Within PET-OMAD-S (machine-learned potential), trigonal Hf6 Pd1 Sn1 [P3] is found to have an atomic volume of 20.2 Å^3/atom.
rock-salt ZnS [Fm-3m] (-0.8% biaxial strain in the (001) plane) was studied in DFT-PBEsol, where its atomic volume equals 15.7 Å^3/atom. Measurements on unstrained ZnS (P63mc) find a volume of 19.81 Å³/atom (diffraction).
Within DFT-PBEsol, cubic Al1 Au1 [P213] is found to have an atomic volume of 16.4 Å^3/atom.
WC-type tungsten mononitride was studied in DFT-r2SCAN, where its atomic volume equals 10.2 Å^3/atom. In experiments on it, the volume is 10.23 Å³/atom (diffraction).
Within TM, tetragonal Cd1 Ge1 S4 Tl2 [I-42m] is found to have an atomic volume of 24.0 Å^3/atom.
Within DFT-r2SCAN, monoclinic Ni1 S4 W1 [P2/c] is found to have an atomic volume of 16.6 Å^3/atom.
Within PET-OMat-S (machine-learned potential), scheelite gadolinium orthoniobate is found to have an atomic volume of 13.2 Å^3/atom.
trigonal Ga2 N1 Sb1 [P3m1] (under an applied pressure of 15 GPa) was studied in PET-OMat-S (machine-learned potential), where its atomic volume equals 16.2 Å^3/atom.
Within DFT (LDA), cubic Co4 Fe1 Zr1 [F-43m] is found to have an atomic volume of 11.8 Å^3/atom.
Within MACE-MPA-0+D3(BJ) (machine-learned potential), orthorhombic C3H20N4S10 [Fmm2] is found to have an atomic volume of 13.5 Å^3/atom.
rhombohedral B4 Cr1 Ti3 [R-3m] was studied in DFT-PBEsol, where its atomic volume equals 10.5 Å^3/atom.
Within GFN1-xTB (tight binding), monoclinic copper dibromide [C2/m] (remark: doubtful: it relaxed to a cell whose proportions differ from the given one's by over 8%) is found to have an atomic volume of 24.1 Å^3/atom. When CuBr2 (C2/m) is measured, the volume is 25.58 Å³/atom (293 K, diffraction).
CaRu2BSi2 [P4/mmm] was studied in PET-OMAD-S (machine-learned potential), where its atomic volume equals 14.8 Å^3/atom.
Within MACE-MPA-0 (machine-learned potential), orthorhombic Mo1 Ni2 Ru3 [Amm2] (uniaxial [100] strain of -2%) is found to have an atomic volume of 13.2 Å^3/atom.
tetragonal P1 Se1 U1 [P4/nmm] (uniaxial [001] strain of +2.4%) was studied in DFT-PBEsol, where its atomic volume equals 19.9 Å^3/atom. Experimentally, unstrained P1 Se1 U1 (P4/nmm) has a volume of 21.30 Å³/atom (diffraction).
monoclinic Al1 Bi1 O3 [P21/m] was studied in GAM, where its atomic volume equals 14.2 Å^3/atom.